Calculated properties

crystal, symmetry, case, theory, remark, result, measured
D03 GaFe3, -, "Ga-site vanadium, 1 in 8", DFT (r2SCAN), doubtful, lattice constant a 5.794 Å; mean distance from the doped site to its 8 nearest neighbours 2.457 Å; change in volume per atom -0.015 %, -
intermetallic TaPd, "P4/nmm, #129", "Ta-site Mo (Mo_Ta), 1 in 16", DFT (PBEsol), -, density of states within about 0.4 eV of the Fermi level 0.658 states/eV per atom, -
intermetallic Rh5Pt, "P-62m, #189", "neutral Rh vacancy (V_Rh) (next to 2 Pt and 10 Rh), 36-atom cell, Rh-rich", r2SCAN+rVV10, doubtful: it includes the strain energy of another functional's geometry, formation energy 1.59 eV, -
Y4Ag, I4/m, "Au substituting for Ag, 1 in 5", DFT (PBEsol), -, substitution energy -1.09 eV, -
ordered Sc0.5Al0.5N, -, "(001) slab, about 8 Å thick ({100} on the underlying cubic axes)", HSE12, -, ionization potential 3.74 eV, -
Ta2CN, P-6m2, "neutral N vacancy, 36-atom cell, from the pure elements", DFT (PBEsol), -, formation energy 3.71 eV, -
Sn2PtS6, -, "neutral S vacancy (next to 1 Pt and 2 Sn) in a sheet, 27-atom cell, from the pure elements", DFT (PBEsol), -, formation energy 2.01 eV, -
YSc3GeBiTe2, "Pm, #6", -, DFT (PBEsol), -, density of states within about 0.4 eV of the Fermi level 0.358 states/eV per atom; shear modulus (Hill average) 39.75 GPa; Young's modulus (Hill average) 99.79 GPa; highest zone-centre vibration of the computed cell 243.8 cm⁻¹; energy of mixing from Sc4GeBiTe2 and Y4GeBiTe2 in the P2/m structure 16.03 meV/atom; Poisson's ratio (Hill average) 0.255, -
strontium manganese nitride (Sr3MnN3), "Cmcm, #63", "Mn-site Pt (Pt_Mn), 1 in 4", DFT (r2SCAN), -, lattice constant a 8.939 Å; lattice constant b 10.68 Å; lattice constant c 5.319 Å; mean distance from the doped site to its 3 nearest neighbours 2.152 Å; change in volume per atom 1.299 %, -
ZrP2O6F2, "P-3m1, #164", "2D form, 2 layers", r2SCAN+D3(BJ), -, theoretical smallest direct gap 4.872 eV, -
dysprosium bismuth vanadium oxide (DyBiV2O8), "I-4m2, #119", -, DFT (PBEsol), -, largest spin moment on one atom 4.869 μB; energy of mixing from DyVO4 and BiVO4 in the I41/amd structure 4.316 meV/atom, -
stishovite (SiO2), "P4_2/mnm, #136", "(100) slab, 6.3 Å film", HSE06@PBE, -, theoretical smallest direct gap 6.727 eV, "bulk SiO2 (P42/mnm): optical gap = 8.75 eV (single crystal, 290 K, optical absorption threshold)"
beta-TcCl3, -, "2D form, 3 layers", HSE06+D3(BJ), doubtful, electron affinity 5.62 eV, -
intermetallic Mo3Ru2Ni, "P-6m2, #187", -, MACE-MPA-0 (machine-learned potential), -, lowest optical phonon at the zone centre (negative if imaginary) 56.84 cm⁻¹, -
intermetallic Nb2Ru2Al, "C2/m, #12", -, DFT (r2SCAN), -, volume 16.3 Å³ per atom, -
ZrCuAl, P-62m, "(10-10) surface, 22.7 Å film", DFT (r2SCAN), -, surface energy 2.18 J/m², -
intermetallic LaAg3Al2, "P6/mmm, #191", "Al-site Si (Si_Al), 1 in 12", hybrid DFT (HSE06), -, substitution energy 0.51 eV, -
francium tin iodide (Fr2SnI4), "I4/mmm, #139", -, HSE12s, -, theoretical smallest direct gap 1.331 eV; hole mass (harmonic mean over directions) 0.149 m_e, -
ordered Li2S0.5Se0.5, "P4/mmm, #123", "S-site N (N_S), 1 in 4", DFT (PBEsol), -, net spin moment of the cell 0.997 μB; largest spin moment on one atom 0.552 μB, -
Pb7S2Se2Te3(110) surface, "P-1, #2", 8.5 Å film, hybrid DFT (HSE06), -, electron affinity 3.62 eV, -
AlScSe2Te, "Imm2, #44", -, DFT (PBEsol), -, density 4.757 g/cm³; mean distance to the nearest neighbour 2.628 Å; mean distance from Sc to its 6 nearest neighbours 2.730 Å; mean distance from Al to its 6 nearest neighbours 2.648 Å, -
iron aluminum boride (Fe2AlB2), "P4/mbm, #127", "Al-site Cd (Cd_Al), 1 in 6", hybrid DFT (HSE06), -, density of states within about 0.4 eV of the Fermi level 0.147 states/eV per atom; spin polarisation near the Fermi level -6.32 %; net spin moment of the cell 19.95 μB; largest spin moment on one atom 1.939 μB, -
TiGa, P-1, -, BEEF-vdW, -, density of states within about 0.4 eV of the Fermi level 0.808 states/eV per atom, -
intermetallic RuPt, "P4/nmm, #129", "neutral Ru vacancy (V_Ru), 36-atom cell, Ru-rich", PET-OMAD-S (machine-learned potential), -, formation energy 2.20 eV, -